First-principles data

According to EAM (force field), TiTaCo6 (space group P4/mmm) has an isotropic shear modulus μ (Hill approximation) of 67.95 GPa, a Young's modulus (Voigt–Reuss–Hill average) of 181.6 GPa, an elastic stiffness c11 of 236.8 GPa, an elastic stiffness c12 of 166.9 GPa, an elastic stiffness c13 of 157.0 GPa and an elastic stiffness c33 of 230.8 GPa.
According to DFT-PBEsol, wurtzite BN (ε_[11-20] = +2%, uniaxial) has an average lateral strain of -0.194 %.
According to PBE+D3(BJ), ordered Mg0.5Zn1.5SnO3 (space group Pmm2) (external pressure of 6 GPa) has a lattice constant a of 3.035 Å, a length of lattice vector b of 15.15 Å, a c-axis lattice parameter of 3.087 Å, a volumetric mass density of 6.480 g/cm^3, an average nearest-neighbor distance ⟨dNN⟩ of 2.109 Å and a ⟨d⟩ from the Mg site to its 4 NNs of 2.164 Å.
At the DFT-PBEsol level, O3-type NaCrS2 (-2% biaxial strain parallel to (0001)) shows a lattice constant a of 3.466 Å, a c-axis lattice parameter of 19.54 Å, a volumetric mass density of 3.409 g/cm^3, an average nearest-neighbor distance ⟨dNN⟩ of 2.487 Å, a shortest Cr nearest-neighbour distance of 2.381 Å and a longest center-to-vertex distance in the Cr coordination polyhedron of 2.381 Å. When unstrained NaCrS2 (F5_1 type, R-3m) is measured, a = 3.53, c = 19.57 Å. When unstrained NaCrS2 (caswellsilverite, R-3m) is measured, the density is 3.3 g/cm³ (calculated from cell, X-ray).
At the DFT-PBEsol level, LuTaO4 (space group Pmn2_1) (using the ScTaO4 cell parameters) (remark: doubtful) shows a theoretical smallest direct gap of 4.542 eV.
At the rSCAN level, Cu3SbS4 (space group I-43m) shows a theoretical smallest direct gap of 0.825 eV. In the lab, Cu3SbS4 (famatinite, I-42m) shows a band gap of 0.74 eV (298 K).
According to DFT-r2SCAN, TiSi (space group Fm-3m) has a bulk modulus of 118 GPa.
According to DFT-PBEsol, MgSiSb2 (space group Pna2_1) (remark: doubtful) has an orientationally averaged electronic relative permittivity εr,∞ of 12.93 and an isotropically averaged refractive index n(λ → ∞) of 3.596.
According to DFT-PBE, ordered Cd0.25Mg0.25Zn0.5Se (space group P-42m) (+2.4% biaxial (110) strain at constant perpendicular cell length) (remark: doubtful) has a static dielectric constant of 10.9.
According to DFT-r2SCAN, Sr2HfNbO6 (space group P4/mmm) has a heat of formation of -3.41 eV atom⁻¹.
According to DFT-PBEsol, ordered Mg0.5Zn0.5 (space group Pm-3m) (external pressure of 5 GPa) has a lattice constant a of 3.175 Å, a volumetric mass density of 4.653 g/cm^3, an average nearest-neighbor distance ⟨dNN⟩ of 2.750 Å, a shortest Mg nearest-neighbour distance of 2.750 Å, a longest center-to-vertex distance in the Mg coordination polyhedron of 2.750 Å and a volumetric change of -7.239 %.
At the PET-OMat-S (machine-learned potential) level, VBGe2 (space group P3m1) shows a wavenumber of the lowest-lying optical phonon at the Brillouin zone centre (negative if imaginary) of 129.0 1/cm.
According to DFT-r2SCAN, rhombohedral BiAlO3 (space group R3c) has a mean atomic volume of 11.1 Å3/atom.
At the DFT-PBE level, CaZn2 (space group P6/mmm) (+2% biaxial strain parallel to (0001)) shows a density of states N(E) averaged over approximately EF ± 0.2 eV of 0.665 states/eV per atom, a Fermi-surface average of vF of 5.508 10⁵ m/s and an avg. in-plane stress (+ = tension) of 1.694 GPa.
At the GFN1-xTB (tight binding) level, GeSi3C3Sn (space group P3m1) shows a wavenumber of the lowest-lying optical phonon at the Brillouin zone centre (negative if imaginary) of 32.36 1/cm.
At the DFT-PBEsol level, MnBi (space group P63/mmc) (at 6 GPa) shows a mean atomic volume of 20.1 Å3/atom. When MnBi (P63/mmc) at ambient pressure is measured, the volume is 24.50 Å³/atom (diffraction).